{"formula": "scandium indium manganese oxide (ScInMn2O6)", "sg": "#146", "xc": "WC", "largest single-site spin moment (m_max) [Bohr magnetons]": 4.118}
{"formula": "titanium vanadium oxide (TiVO4)", "sg": "#12", "case": "(001) face, slab thickness = 6.2 Å", "xc": "PBEsol+SOC", "largest single-site spin moment (m_max) [Bohr magnetons]": 0.880, "maximum absolute site-resolved orbital moment m_orb [Bohr magnetons]": 0.010}
{"formula": "hafnium zirconium chromium nitride (Hf2Zr3CrN6)", "sg": "#164", "xc": "HSE12s", "largest single-site spin moment (m_max) [Bohr magnetons]": 2.478}
{"formula": "Ca2MnPt4Ga3", "sg": "P-4m2", "case": "neutral N interstitial, 30-atom cell", "xc": "r2SCAN+rVV10", "remark": "doubtful: the result may have an error that comes from the set-up or the analysis", "largest single-site spin moment (m_max) [Bohr magnetons]": 4.058}
{"formula": "potassium gold selenide (K3AuSe2)", "sg": "#167", "case": "neutral V_Au defect, 24-atom supercell", "xc": "DFT-HSE06", "remark": "doubtful: two programs disagree under PBEsol", "largest single-site spin moment (m_max) [Bohr magnetons]": 0.430}
{"formula": "lithium iron titanium oxide (LiFeTi2O6)", "sg": "#146", "xc": "TASK", "remark": "not the ground state", "largest single-site spin moment (m_max) [Bohr magnetons]": 4.240}
{"formula": "vanadium tin selenide (VSn4Se10)", "sg": "#12", "case": "ultrathin sheet, 2-layer", "xc": "HSE06+D3(BJ)", "remark": "doubtful: the cells may differ in a second way, such as a distortion that only some of them made, so their differences needn't come from the stated change", "largest single-site spin moment (m_max) [Bohr magnetons]": 1.435}
{"formula": "scandium indium chromium sulfide (ScIn2CrS6)", "sg": "#146", "xc": "BLYP", "largest single-site spin moment (m_max) [Bohr magnetons]": 2.776}
{"formula": "NbMoHfTiO8", "sg": "#3", "xc": "DFT-HSE06", "largest single-site spin moment (m_max) [Bohr magnetons]": 2.494}
{"formula": "rubidium nickel fluoride (Rb2NiF5)", "sg": "#123", "xc": "DFT-r2SCAN", "largest single-site spin moment (m_max) [Bohr magnetons]": 0.912}
{"formula": "Mn-Co compound MnCo3", "sg": "#166", "experimental value": "Co0.75Mn0.25 (alloy, Fm-3m): ordered moment = 0.6 μB (for Co, average moment)", "xc": "DFT-r2SCAN", "remark": "doubtful: the result may owe much to the strain of another method's geometry", "largest single-site spin moment (m_max) [Bohr magnetons]": 3.195}
{"formula": "sodium copper fluoride (NaCuF3)", "sg": "#62", "case": "(001) face, slab thickness = 8.1 Å", "xc": "r2SCAN+D4", "largest single-site spin moment (m_max) [Bohr magnetons]": 0.779}
{"formula": "Ca3CuRhO6", "sg": "C2/c", "xc": "DFT-r2SCAN", "remark": "doubtful: the moment doesn't fit the electron count, so bands are partly filled on this k-mesh", "largest single-site spin moment (m_max) [Bohr magnetons]": 0.228}
{"formula": "Sc2ZnVO6", "sg": "P1", "xc": "vdW-DF-C09", "largest single-site spin moment (m_max) [Bohr magnetons]": 0.881}
{"formula": "PrTeCl", "sg": "P4/nmm", "case": "Se substituting for Cl, 25% Se", "xc": "HSEsol", "remark": "doubtful", "largest single-site spin moment (m_max) [Bohr magnetons]": 1.919}
{"formula": "AgCrP2S6", "sg": "#13", "case": "ultrathin sheet, 1-layer", "xc": "rVV10", "remark": "not the ground state", "largest single-site spin moment (m_max) [Bohr magnetons]": 2.765}
{"formula": "lithium chromium selenide (LiCrSe2)", "sg": "#166", "xc": "PBEsol+U", "largest single-site spin moment (m_max) [Bohr magnetons]": 3.277}
{"formula": "iron aluminum silicide (Fe5Al2Si)", "sg": "#69", "case": "In_Si defect, substituted fraction x = 1/4", "xc": "DFT-PBEsol", "largest single-site spin moment (m_max) [Bohr magnetons]": 2.134}
{"formula": "strontium calcium sulfide (Sr3CaS4)", "sg": "#65", "case": "P_S defect (next to 1 Ca and 5 Sr), substituted fraction x = 1/16", "xc": "DFT-HSE06", "remark": "doubtful: two programs disagree under PBEsol", "largest single-site spin moment (m_max) [Bohr magnetons]": 0.635}
{"formula": "Eu2SiS4", "sg": "P21/m", "xc": "PBEsol+SOC", "remark": "doubtful", "largest single-site spin moment (m_max) [Bohr magnetons]": 6.604, "maximum absolute site-resolved orbital moment m_orb [Bohr magnetons]": 0.201}
{"formula": "MgCu2P2O8", "sg": "#5", "case": "neutral V_O defect (site 2 of 4), 52-atom supercell", "xc": "DFT-PBEsol", "largest single-site spin moment (m_max) [Bohr magnetons]": 0.615}
{"formula": "magnesium titanium oxide (Mg6TiO8)", "sg": "#225", "case": "Sb_Mg defect, substituted fraction x = 1/24", "xc": "MS-B86bl", "largest single-site spin moment (m_max) [Bohr magnetons]": 0.365}
{"formula": "lanthanum nickel oxide (LaNi2O4)", "sg": "#15", "xc": "r2SCAN+rVV10", "largest single-site spin moment (m_max) [Bohr magnetons]": 0.496}
{"formula": "scheelite-type PrAsO4", "xc": "rMS-RPBEl", "largest single-site spin moment (m_max) [Bohr magnetons]": 1.885}